Compound	Space group	Case	Functional	Volume [Å³ per atom]	experiment
NaCl-type indium(II) telluride	-	-	DFT-LDA	28.2	volume = 29.22 Å³/atom (diffraction)
hexagonal dimanganese nitride	P6_3/mmc	(0001) biaxial strain, ε = +1.2%	GGA-PBEsol	8.6	-
rhombohedral InGa5B2Sb8	R3m	under uniaxial strain of -3% in the [11-20] direction	GGA-PBEsol	26.1	-
monoclinic K2InCoO4	Cm	-	r²SCAN	18.4	-
LaYBi	Fmmm	-	SevenNet-0 (machine-learned potential)	31.2	-
cubic Ca2AlTaO6	Fm-3m	-	r2SCAN+D3(BJ)	11.2	-
tetragonal In4GeSb2Te	I-42m	-	DFT-LDA	32.0	-
orthorhombic Ni5Sn	Cmmm	-	rev-vdW-DF2	12.0	-
rhombohedral BiFeO3	R3c	-	r2SCAN+rVV10	12.3	volume = 12.48 Å³/atom (diffraction)
tetragonal Sr3PtO4	I4/mmm	-	MACE-MPA-0 (machine-learned potential)	16.3	-
TaSTe	F-43m	-	PET-OMAD-S (machine-learned potential)	23.5	-
tetragonal AcSBr	P4/nmm	under uniaxial strain of +2.4% in the [001] direction	r2SCAN+SOC	32.6	-